PET-MAD, harmonic (on a structure that the potential relaxed and DFT didn't) predicts that ZrBeSi (No. 187) has a lowest optical phonon at Γ (negative if imaginary) by a learned potential of 292 cm⁻¹, a highest phonon at Γ without the LO shift by a learned potential of 696 cm⁻¹, a lowest phonon among the waves that double the cell (negative if imaginary) by a learned potential of 90 cm⁻¹, a most imaginary phonon (negative, or 0 if there is none) by a learned potential of 0 cm⁻¹, a top of the phonon spectrum by a learned potential of 722 cm⁻¹ and a mean phonon frequency by a learned potential of 348 cm⁻¹. PBE gives Na3Be4As4 (No. 187) (wavelength: 1550, thickness: 10) a least plasma energy over polarisations of 2.63 eV, a width of the clear window above the lowest plasmon of 0.98 eV, a reflectance at 1550 nm of 89 %, a plasmonic quality −ε1/ε2 at 1550 nm of 5.43, a lightness L* of 59 and a redness a* of -7. HSE06 gives KCuZrS3 (No. 63) a theoretical least direct gap of 1.52 eV. Measurements on it find an optical gap of 1.4 eV (at an unstated temperature, by diffuse reflectance, on a powder). r2SCAN+rVV10 gives Ac2SnTe4Se3 (Amm2) a formation energy of -1.23 eV/atom. r2SCAN gives MgCoSi (No. 129) a phonon-limited resistivity at 300 K of 11.9 μΩ cm. PBEsol predicts that Li7Hg (Pm-3) has a net magnetic moment of 0.00 μB/atom. r2SCAN gives Ti2Bi2N (No. 164) a formation energy of -0.83 eV/atom. r2SCAN predicts that MgNi2Si2 (No. 139) has a density of 4.76 g/cm³, an energy above competing phases of 53 meV/atom, a cohesive energy of 4.46 eV/atom and a states at Fermi level of 0.48 per eV per atom. r2SCAN gives Ba2ThTiO6 (R-3) a net magnetic moment of 0.00 μB/atom. r2SCAN+rVV10 predicts that Sr5Tl4I2 (I4/mmm) has a net magnetic moment of 0.00 μB/atom. r2SCAN+rVV10 predicts that Sn (tin) (No. 225) has a volume of 26.8 Å³/atom. Measurements on Sn (I41/amd) find a volume of 27.06 Å³/atom (298 K, diffraction). r2SCAN predicts that Na2ZnSnS4 (I-4) has a formation energy of -0.99 eV/atom.